Simulation summary

formula	space group	system	functional	remark	theoretical band gap [eV]	expt.
HfSiO4	I41md	at 5 GPa	HSE06@PBE	-	5.36	HfSiO4 (amorphous) at ambient pressure: band gap 6.0 eV
half-Heusler TiCoAs	-	-	hybrid DFT (HSE06)	-	1.80	-
MgZnO2	R-3m	+1.5% uniaxial strain along [11-20]	DFT-LDA	-	2.42	Mg0.5Zn0.5O (alloy): band gap 4.5 eV (film, metastable solid solution)
BiPSTe$_{2}$	R3m	-	hybrid DFT (HSE06)	doubtful: the gap is so narrow that the bands may be crossed or inverted	0.05	-
GaAl$_{3}$P$_{4}$	Cm	-	PBE0	-	2.96	-
WC	P63/mmc	-	revPBE	-	0.00	WC (P-6m2): band gap 0 eV (a metal, no gap)
hexagonal BN	-	under uniaxial strain of +1.5% in the [0001] direction, other dimensions fixed	DFT-LDA	-	3.44	unstrained BN (hexagonal, P63/mmc): band gap 5.8 eV (298 K)
SnSSe	-	two-dimensional (2D) nanosheet	HSE06@PBE	doubtful: the step to a band edge, which was taken from another method's bands, may not hold here	0.71	-
KMgLaWO6	F-43m	-	PBE0@PBE	-	5.35	-
Ba7CaSn8O24	Pm-3m	-	DFT-LDA	doubtful: the gap is so narrow that the bands may be crossed or inverted	0.10	-
PbZrO$_{2}$Se	P4/mmm	constrained to the BaZrO$_{2}$Se lattice	hybrid DFT (HSE06)	-	1.67	-
Ba2AlTaO6	P4/mmm	+2% biaxial strain in the (001) plane	HSE06@PBE	-	2.71	-
Sb$_{3}$As	R$\bar{3}$m	biaxial ε$_{∥}$ = -1.5%, (0001) plane	DFT (PBEsol)	-	0.00	-
Ge$_{2}$Si	Imm2	at 2 GPa	GW (G₀W₀@PBEsol)	-	0.90	-
Pb2SeTe	P4/mmm	-	DFT-LDA	-	0.00	PbSe0.5Te0.5 (alloy, Fm-3m): band gap 0.3 eV (300 K, optical gap)
CdMgSSe	R3m	-	DFT (PBE)	-	1.61	-
Sc$_{2}$InGaN$_{4}$	Cmmm	-	r2SCAN0	-	2.41	-
Ga$_{3}$AlAs$_{4}$	Amm2	at 4 GPa	GW (G₀W₀@PBE)	-	1.56	Ga0.75Al0.25As (alloy, F-43m): band gap 1.81 eV (film, 300 K, direct, reflectivity)
In2AlAs3	P3m1	-3% uniaxial strain along [1-100]	PBE+D3(BJ)	-	0.15	-
KInHf$_{2}$O$_{6}$	P4/mmm	-	DFT (PBE)	doubtful: the gap is so narrow that the bands may be crossed or inverted	0.10	-
cubic Na3PSe4	I-43m	-	HSE06@PBE	-	2.08	-
high quartz (SiO$_{2}$)	-	biaxially strained by +3% in the (10$\bar{1}$0) plane, cell otherwise fixed	PW91	-	5.27	unstrained SiO2 (amorphous, fused silica): band gap 9.0 eV (298 K)
Zn$_{5}$S$_{2}$Se$_{3}$	I$\bar{4}$m2	-	DFT (r2SCAN)	-	1.95	ZnS0.4Se0.6 (alloy, F-43m): band gap 2.83 eV (film, optical transmittance)
Sr$_{2}$ZrSnO$_{6}$	P4/mbm	-	HSE03	-	4.02	-